Compound & Symmetry & Case & Theory & Remark & Result & measured \\
\hline
tetragonal IrCo₂Ni & P4/mmm, tetragonal & - & OFR2 & doubtful: it includes the strain energy of another functional's geometry & ΔEf 0.0 eV per atom & - \\
hexagonal Pt₉Cu₃B₅ & P6̄2m, hexagonal & neutral B on the Pt site (3-fold site), supercell of 34 atoms & DFT (PBEsol) & - & near-Fermi-level density of states (DOS, window half-width ≈ 0.4 eV) 0.337 states/eV per atom & - \\
monoclinic ordered NbAs₀.₅P₀.₅ & Cm, monoclinic & neutral missing Nb atom (site 4 of 4), 24-atom simulation cell, with respect to the elemental phases & DFT (r2SCAN) & - & E_f 4.1 eV & - \\
BaPt2 & Fd-3m & Fe substituting for Pt, 1 in 16 & hybrid DFT (HSE06) & - & ΔE_sub 1.7 eV & - \\
monoclinic HfO2 & P21/c & Mg substituting for Hf, 12.5% Mg & hybrid DFT (HSE06) & - & calculated maximum bandgap in the neighbourhood of the Fermi energy 3.844 eV; calculated gap between the highest occupied and lowest unoccupied levels 1.467 eV; total spin moment per cell 2 Bohr magnetons; largest single-site spin moment (m_max) 0.630 Bohr magnetons & undoped HfO2 (P21/c): band gap = 5.9 eV \\
monoclinic Nb₂Sn₃S₇Se₃ & Cm, monoclinic & 2D slab, 1L nanosheet & DFT (LDA) & - & VBM depth below vacuum 5.8 eV & - \\
PdTl2F6 & P-3m1 & - & HLE16 & - & calculated E_gap 1.8 eV & - \\
monoclinic Pd₅Al₂ & C2/c, monoclinic & Pd-site Pt (12-fold site), site fraction 1/20 & DFT (PBEsol) & - & unit-cell parameter a 8.219 Å; unit-cell parameter b 12.09 Å; cell parameter along the c axis 5.464 Å; average distance from the impurity site to the 12 nearest atoms 2.700 Å; change in cell volume per atom 0.196 % & - \\